Computed values

Calculations on Al2NP in P3m1 (at 1.5 GPa) with HSE06 yield a calculated minimum vertical band gap of 0.264 eV.

Calculations on BaSrW2O8 in I-4 with TM yield an average volume per atom of 16 Å3/atom.

Calculations on InGaB2P4 in Amm2 with PET-MAD-S 1.6 (machine-learned potential) yield a Voigt–Reuss–Hill shear modulus of 67.74 GPa, a Young's modulus E in the Hill approximation of 167.9 GPa, a Poisson's ratio (Voigt–Reuss–Hill average) of 0.239, an estimated Vickers hardness (empirical correlation) of 10.23 GPa, a longitudinal sound velocity v_l (polycrystalline) of 6.952 km s⁻¹ and a transverse sound velocity v_t of the polycrystalline aggregate of 4.070 km s⁻¹.

Calculations on Ba3BPO3 in P63/mmc with MACE-MPA-0 (machine-learned potential) yield a formation energy of -2.3 eV per atom.

With r2SCAN, we obtain for SnGe2SiO8 in C2/m a transverse sound velocity v_t of the polycrystalline aggregate of 4.910 km s⁻¹ and an elastic Debye temperature θ_D of 764.9 K.

Calculations on Ta2Ni3Ir in R-3m with SevenNet-l3i5 (machine-learned potential) yield a K_0 of 240 GPa.

With r²SCAN+SOC, we obtain for Ag3Si in Cmmm (remark: doubtful) a mean magnitude of the group velocity on the Fermi surface of 9.507 10⁵ m/s.

Calculations on NiO2 (nickel dioxide) in P63mc (-0.75% biaxial strain in the (0001) plane) with rVV10 (remark: doubtful: it relaxed to a cell whose proportions differ from the given one's by over 8%) yield a calculated minimum vertical band gap of 0.998 eV.

Calculations on SrTiF5 in C2/c (at 6 GPa) with r²SCANh yield a highest spin moment of any atom of 0.748 μ_B.

With BLYP, we obtain for body-centered tetragonal indium (+2% uniaxial strain along [001]) an average volume per atom of 32 Å3/atom. When unstrained In (I4/mmm) is measured, the volume is 26.14 Å³/atom (diffraction).

Calculations on Mg2ScAg in P4mm with SCAN+rVV10 yield a density of electronic states g(E) within roughly 0.2 eV on either side of the Fermi level of 0.491 states/eV per atom and a mean magnitude of the group velocity on the Fermi surface of 5.439 10⁵ m/s.

With PBEsol, we obtain for FrOsF6 in R-3 a formation energy of -2.2 eV per atom.